First-principles data

1. ordered Rb<sub>0.5</sub>Na<sub>0.5</sub>Te (space group P6<sub>3</sub>/mmc): HSE06 hybrid DFT calculated band gap E<sub>g</sub> 1.1 eV
2. CaPt3Ge2 (space group P6/mmm): r2SCAN meta-GGA magnetic moment per atom 0.0 μB/atom
3. Sn<sub>2</sub>Zn<sub>2</sub>Ba (space group P4/nmm): DFT (PBE) cell volume per atom 26 Å³/atom [experiment: volume 24.92 Å³/atom (diffraction)]
4. Hg<sub>4</sub>SF<sub>2</sub> (space group C2): r²SCAN+D4 ρ<sub>calc</sub> 9.35 g/cm³
5. Mg4Ni2PtO8 (space group C2/m): r²SCAN+U calculated band gap E<sub>g</sub> 2.9 eV
6. SI<sub>5</sub>PO (space group P1): r²SCAN+D4 magnetic moment per atom 0.0 μB/atom
7. SrGdMnO4 (space group I4mm): r²SCAN+U+rVV10 cell volume per atom 13 Å³/atom
8. Cs3Ag3Bi2 (space group Cmcm): HSE06 hybrid DFT calculated minimum direct band gap 1.03 eV
9. AlCuCs<sub>2</sub>F<sub>6</sub> (space group Fm-3m): r2SCAN meta-GGA ρ<sub>calc</sub> 5.07 g/cm³, formation energy ΔE<sub>cp</sub> relative to the most competing phases 125 meV atom⁻¹, E<sub>coh</sub> 4.38 eV per atom
10. Mn3GaH (space group P4mm): r2SCAN meta-GGA ρ<sub>calc</sub> 6.97 g/cm³, formation energy ΔE<sub>cp</sub> relative to the most competing phases -38 meV atom⁻¹, E<sub>coh</sub> 3.14 eV per atom, DOS at the Fermi level 0.46 per eV per atom
11. SrAlAsS (space group P3m1): HSE06 hybrid DFT cell volume per atom 26 Å³/atom
12. BeHBO3 (space group P21): r2SCAN meta-GGA cell volume per atom 7 Å³/atom
13. NiFe<sub>3</sub>P<sub>4</sub> (space group Pmc2<sub>1</sub>): r2SCAN meta-GGA ρ<sub>calc</sub> 6.37 g/cm³, formation energy ΔE<sub>cp</sub> relative to the most competing phases 33 meV atom⁻¹, E<sub>coh</sub> 4.45 eV per atom, DOS at the Fermi level 0.25 per eV per atom
14. BiSeBr (space group Pnma): r²SCAN+D4 cell volume per atom 30 Å³/atom
15. CoVB<sub>2</sub> (space group Pnma): r2SCAN meta-GGA ρ<sub>calc</sub> 6.43 g/cm³, formation energy ΔE<sub>cp</sub> relative to the most competing phases 107 meV atom⁻¹, E<sub>coh</sub> 5.94 eV per atom, DOS at the Fermi level 0.59 per eV per atom
16. Re<sub>2</sub>LaNaO<sub>6</sub> (space group Pmn2<sub>1</sub>): r2SCAN meta-GGA ρ<sub>calc</sub> 8.70 g/cm³, formation energy ΔE<sub>cp</sub> relative to the most competing phases 97 meV atom⁻¹, E<sub>coh</sub> 5.91 eV per atom
17. NbLi<sub>4</sub>Se<sub>2</sub>Cl<sub>3</sub> (space group P6<sub>3</sub>/mmc): r²SCAN+rVV10 magnetic moment per atom 0.0 μB/atom
18. Hg<sub>2</sub>PbI<sub>6</sub> (space group C2/m): HSE06 hybrid DFT calculated band gap E<sub>g</sub> 2.2 eV
19. Sn<sub>2</sub>Co<sub>3</sub>Nb<sub>2</sub> (space group P-4m2): a learned potential, on a structure that the potential relaxed and DFT didn't V<sub>MLIP</sub> (MLIP-relaxed geometry, not DFT-relaxed) 15.69 Å³/atom, MLIP formation energy (MLIP-relaxed structure, no DFT relaxation) -0.196 eV per atom, MLIP energy above competing phases (MLIP-relaxed structure, no DFT relaxation) 102 meV atom⁻¹
20. Mn<sub>2</sub>MgTe<sub>3</sub> (space group P6<sub>3</sub>/mcm): r²SCAN+rVV10 cell volume per atom 25 Å³/atom
21. KCu2F6 (space group I41/amd): r2SCAN meta-GGA largest site-resolved magnetic moment 0.98 μB, volume magnetization μ<sub>0M</sub> 0.00 T, Fermi-level spin polarization magnitude 0.0 %, energy of the lowest non-ferromagnetic order relative to the ferromagnetic state -42 meV per magnetic atom
22. ReBa<sub>2</sub>NaO<sub>6</sub> (space group Fm-3m): r²SCAN+rVV10 E<sub>form</sub> -2.6 eV per atom
23. Mo<sub>2</sub>LuLiO<sub>8</sub> (space group I-4): r2SCAN meta-GGA ε<sub>elec</sub> from r2SCAN 4.18
24. Cs2NaAcCl6 (space group Fm-3m): HSE06 hybrid DFT calculated minimum direct band gap 6.34 eV, ρ<sub>calc</sub> 3.40 g/cm³, formation energy ΔE<sub>cp</sub> relative to the most competing phases 34 meV atom⁻¹